DFT results

formula  symmetry  case  measured  theory  remark  result
indium metal (In)  P6_3/mmc  (0001) face, t_film = 19.0 Å  In (I4/mmm): work function 4.12 eV  PBEsol+SOC  -  workfunction 3.93 eV
ordered Ga0.75Al0.25N  Cmmm  substitutional C impurity at the N site (C_N) (next to 1 Al and 5 Ga), doped with 12.5% carbon  -  GGA-PBE  -  unit-cell parameter a 6.009 Å; lattice constant b 8.502 Å; c-axis lattice parameter 3.001 Å; ⟨d⟩ from the doped site to its 6 NNs 2.118 Å; change in average atomic volume 1.639 %
α-GeSe  Pnma  sheet, 3 layers  GeSe (orthorhombic (GeS-type, Pnma)): ionisation energy 5.47 eV (photoemission)  HSE06 hybrid DFT  -  IP 4.85 eV
TaNbSSe3  P3m1  In substituting for Ta, 1 in 4  -  vdW-DF-cx  doubtful: it includes the strain energy of another functional's geometry  substitution energy E_sub 3.07 eV
SnPtS4  P3m1  substitutional In impurity at the Sn site (In_Sn) (site 1 of 2), substitution level 1/6  -  PBE+D3(BJ)  -  unit-cell parameter a 3.616 Å; c-axis lattice parameter 21.29 Å; ⟨d⟩ from the doped site to its 6 NNs 2.605 Å; change in average atomic volume -1.791 %
InGa3Se3S  P3m1  substitutional Pb impurity at the In site (Pb_In), +2% biaxial strain in the (0001) plane (indexed on the ordered cell), 1 in 4  -  revPBE+D3(BJ)  doubtful: the moment doesn't fit the electron count, so bands are partly filled on this k-mesh  net spin magnetic moment per cell 0.666 Bohr magnetons; maximum site-projected spin moment 0.133 Bohr magnetons
IrRhCu6  P-6m2  -  -  GGA-PBE  -  DOS within ~0.4 eV of EF 0.808 states/eV per atom
lead sulphide (PbS)  -  (001) film, thickness ≈ 15 Å  -  PBEsol+U  -  calculated lowest direct band-gap energy E_dir 0.597 eV